PET-MAD-S 1.6 (machine-learned potential) gives zinc-blende SiGe (space group F-43m) an atomic volume of 21.4 Å^3/atom. PBEsol predicts that CrS2 (space group No. 227) (FM spin arrangement) has an atomic volume of 16.8 Å^3/atom. PBE predicts that NdNi4B (space group No. 191) has an atomic volume of 12.8 Å^3/atom. Measurements on it find a volume of 12.74 Å³/atom (diffraction). PBE predicts that BiFeO3 (space group No. 160) has an atomic volume of 13.3 Å^3/atom. Experiment gives BiFeO3 (R3c) a volume of 12.40 Å³/atom (10 K, diffraction). PET-OMat-S (machine-learned potential) predicts that TiO2 (space group No. 15) has an atomic volume of 17.0 Å^3/atom. When TiO2 (P42/mnm) is measured, the volume is 10.38 Å³/atom (diffraction). PET-MAD-S 1.6 (machine-learned potential) gives MgPdF4 (space group No. 65) an atomic volume of 12.4 Å^3/atom. MACE-MPA-0 (machine-learned potential) gives GdGa2AlO6 (space group R3) (-1.5% uniaxial strain along [0001]) an atomic volume of 10.6 Å^3/atom. PBEsol predicts that CuAu-ordered Ga2PAs (space group No. 115) (under uniaxial strain of -0.5% in the [001] direction) has an atomic volume of 21.3 Å^3/atom. SevenNet-0 (machine-learned potential) gives cubic Laves phase HfV2 (+2% isotropic strain within the (001) plane) an atomic volume of 16.5 Å^3/atom. Experimentally, unstrained HfV2 (Fd-3m) has a volume of 16.80 Å³/atom (diffraction). PET-OMAD-S+D3(BJ) (machine-learned potential) predicts that AgCuS (space group Cmcm) (remark: doubtful: it relaxed to a cell whose proportions differ from the given one's by over 8%) has an atomic volume of 16.1 Å^3/atom. In the lab, it shows a volume of 18.00 Å³/atom (diffraction). CHGNet 0.3.0 (machine-learned potential) gives AgBiSeTe (space group R3m) an atomic volume of 32.3 Å^3/atom. LDA gives Al5GaN6 (space group No. 123) an atomic volume of 8.3 Å^3/atom. rVV10 gives AlP (space group No. 194) an atomic volume of 26.4 Å^3/atom. PET-MAD-S 1.6 (machine-learned potential) gives C (space group No. 206) an atomic volume of 5.6 Å^3/atom. Experiment gives C (Fd-3m) a volume of 5.67 Å³/atom (283 K, diffraction). PET-OMat-S (machine-learned potential) predicts that InFeO3 (space group No. 194) (-1% isotropic strain within the (0001) plane) has an atomic volume of 12.2 Å^3/atom. In experiments on unstrained InFeO3 (P63/mmc), the volume is 11.67 Å³/atom (296 K, diffraction). PET-MAD-S 1.6 (machine-learned potential) gives Rb3Ca2Cl7 (space group No. 139) (+1% isotropic strain within the (110) plane) an atomic volume of 32.7 Å^3/atom.